compound & symmetry & theory & result & observed \\
\hline
Cu2Y & Imma, No. 74 & revTPSS & orientation-averaged shear modulus G 23.5 GPa; E_iso 65.0 GPa; ν (polycrystalline) 0.385; C11 145 GPa; C12 65.6 GPa; C13 96.1 GPa & - \\
Al11NaO17 & P63/mmc, No. 194 & PBE0 & orientation-averaged shear modulus G 75.1 GPa; E_iso 196 GPa; ν (polycrystalline) 0.304; C11 346 GPa; C12 136 GPa; C13 70.2 GPa & Young's modulus = 210 GPa (beta alumina, ceramic, nominal composition), Poisson's ratio = 0.25 (beta alumina, ceramic, nominal composition), C11 = 338 GPa (beta alumina, single crystal, inelastic neutron scattering), C12 = 136 GPa (beta alumina, single crystal, optical interferometry) \\
rock-salt NbC & Fm-3m, No. 225 & BEEF-vdW & orientation-averaged shear modulus G 203 GPa; E_iso 497 GPa; ν (polycrystalline) 0.222; C11 658 GPa; C12 117 GPa; C13 117 GPa & shear modulus = 167 GPa (average shear modulus), Young's modulus = 580 GPa, Poisson's ratio = 0.21 (fcc), C11 = 620 GPa (rock salt, single crystal), C12 = 200 GPa (rock salt, single crystal) \\
cubic ZrC & - & PBE+D3 & orientation-averaged shear modulus G 171 GPa; E_iso 412 GPa; ν (polycrystalline) 0.205; C11 497 GPa; C12 102 GPa; C13 102 GPa & shear modulus = 178 GPa (B1, 300 K), Young's modulus = 400 GPa (B1), Poisson's ratio = 0.196 (cubic, polycrystal, 293 K), C11 = 472 GPa (single crystal, 298 K, carbon-deficient, ZrC0.89 to ZrC0.94), C12 = 98.7 GPa (single crystal, 298 K, carbon-deficient, ZrC0.89 to ZrC0.94) \\
B6O & R-3m, No. 166 & HSE06 & orientation-averaged shear modulus G 222 GPa; E_iso 510 GPa; ν (polycrystalline) 0.148; C11 626 GPa; C12 132 GPa; C13 50.1 GPa & shear modulus = 198 GPa (ceramic, 298 K, with <1% B2O3, extrapolated to zero porosity), Young's modulus = 470 GPa (ceramic, 298 K, with <1% boron, extrapolated to zero porosity) \\
hcp Ho & - & r²SCAN & orientation-averaged shear modulus G 30.6 GPa; E_iso 74.5 GPa; ν (polycrystalline) 0.216; C11 87.7 GPa; C12 30.1 GPa; C13 17.6 GPa & shear modulus = 26.3 GPa (CRC handbook value), Young's modulus = 65.2 GPa (single crystal, Hill average of measured single-crystal constants), Poisson's ratio = 0.231 (hcp), C11 = 76.5 GPa (295 K, measured values compiled by Hearmon), C12 = 25.6 GPa (295 K, measured values compiled by Hearmon), C13 = 21 GPa (single crystal) \\
diamond-cubic Ge & Fd-3m & BEEF-vdW & orientation-averaged shear modulus G 43.9 GPa; E_iso 104 GPa; ν (polycrystalline) 0.185; C11 98.5 GPa; C12 33.4 GPa; C13 33.4 GPa & shear modulus = 56.4 GPa (isotropic-solid value), Young's modulus = 138 GPa, Poisson's ratio = 0.278 (close to -s12/s11, cube-axis value), C11 = 129 GPa (single crystal, 300 K), C12 = 47.9 GPa (diamond, single crystal) \\
rock-salt NiO & - & r²SCAN & orientation-averaged shear modulus G 102 GPa; E_iso 264 GPa; C11 405 GPa; C12 127 GPa; C13 127 GPa; C33 405 GPa & shear modulus = 90.77 GPa (single crystal, 298 K), Young's modulus = 231.9 GPa (single crystal, 298 K), C11 = 271 GPa (298 K, ultrasonic), C12 = 125 GPa \\